Computed values

HfNbB$_4$ (P6/mmm, hexagonal) by r2SCAN meta-GGA -> atomic volume 9.5 Å³ per atom
Nb$_2$Ni$_9$Au (P4/mmm, tetragonal) by r2SCAN meta-GGA -> atomic volume 12.1 Å³ per atom
Ba2MgPoO6 (Fm-3m) by r2SCAN meta-GGA -> atomic volume 14.3 Å³ per atom
Zr$_2$MnFe (P4/mmm, tetragonal) by r2SCAN meta-GGA -> atomic volume 17.7 Å³ per atom
Pd2TaGa (P4/mmm) by r2SCAN meta-GGA -> atomic volume 15.2 Å³ per atom
Sr$_3$In$_2$Al$_2$ (C2/m, monoclinic) by r2SCAN meta-GGA -> atomic volume 32.4 Å³ per atom
TiMoB (Cmcm, orthorhombic) by r2SCAN meta-GGA -> atomic volume 12.2 Å³ per atom
WCrAl (Pnma) by r2SCAN meta-GGA -> atomic volume 14.2 Å³ per atom
Zn(OH)$_2$ (P2$_1$2$_1$2$_1$, orthorhombic) by r2SCAN meta-GGA -> atomic volume 10.4 Å³ per atom [measured: volume 10.72 Å³/atom (298 K, diffraction)]
La2CoCuZn (P21/m) by r2SCAN meta-GGA -> atomic volume 21.6 Å³ per atom
UPtGa (P-62m) by r2SCAN meta-GGA -> atomic volume 19.9 Å³ per atom
Ca$_8$Rh$_2$Pd (Cm, monoclinic) by r2SCAN meta-GGA -> atomic volume 29.7 Å³ per atom
V$_2$Mo$_2$C$_3$ (C2/m, monoclinic) by r2SCAN meta-GGA -> atomic volume 10.6 Å³ per atom
TaMnRh$_6$ (P4/mmm, tetragonal) by r2SCAN meta-GGA -> atomic volume 14.1 Å³ per atom
Sr$_2$Pd$_6$GeBi (C2/m, monoclinic) by r2SCAN meta-GGA -> atomic volume 22.3 Å³ per atom
Rb$_3$YAc$_2$Se$_6$ (C2/m, monoclinic) by r²SCAN+rVV10 -> atomic volume 34.0 Å³ per atom
SrLaZnRuO6 (Pc) by r2SCAN meta-GGA -> atomic volume 12.4 Å³ per atom
K₂Au₂UTe₄ (C2/m) by r²SCAN+rVV10 -> atomic volume 30.9 Å³ per atom
Ba$_6$AsS$_4$ (Cmcm, orthorhombic) by r²SCAN+rVV10 -> atomic volume 34.9 Å³ per atom
Sc$_4$Mg$_3$Rh (P4/mmm, tetragonal) by r2SCAN meta-GGA -> atomic volume 21.6 Å³ per atom
TiPdZn$_2$ (F-43m, cubic) by r2SCAN meta-GGA -> atomic volume 14.5 Å³ per atom
Ag(IO$_3$)$_2$ (P2$_1$, monoclinic) by r2SCAN meta-GGA -> atomic volume 15.8 Å³ per atom
ScPO$_4$ (Cmcm, orthorhombic) by r2SCAN meta-GGA -> atomic volume 11.8 Å³ per atom [measured: ScPO4 (I41/amd): volume 10.43 Å³/atom (diffraction)]
KNa$_2$ZrF$_8$ (P2/m, monoclinic) by r2SCAN meta-GGA -> atomic volume 15.5 Å³ per atom
CuNiF$_4$ (Cmmm, orthorhombic) by r²SCAN+U -> atomic volume 11.1 Å³ per atom
SrLaNiTaO₆ (Cm) by r²SCAN+U -> atomic volume 12.6 Å³ per atom
CrN (P6$_3$/mmc, hexagonal) by r2SCAN meta-GGA -> atomic volume 8.8 Å³ per atom [measured: CrN (Fm-3m): volume 8.92 Å³/atom (diffraction)]
La$_4$Bi$_2$O (I4/mmm, tetragonal) by r²SCAN+rVV10 -> atomic volume 29.7 Å³ per atom
Co$_5$Ga$_3$Sn$_2$ (Cmcm, orthorhombic) by r2SCAN meta-GGA -> atomic volume 14.3 Å³ per atom
IrSi3P2 (P1) by r2SCAN meta-GGA -> atomic volume 16.7 Å³ per atom
Mn$_3$Cr$_4$CmO$_{12}$ (Im-3, cubic) by r²SCAN+U -> atomic volume 10.1 Å³ per atom
BaPd$_2$SbP (I4/mmm, tetragonal) by r2SCAN meta-GGA -> atomic volume 22.2 Å³ per atom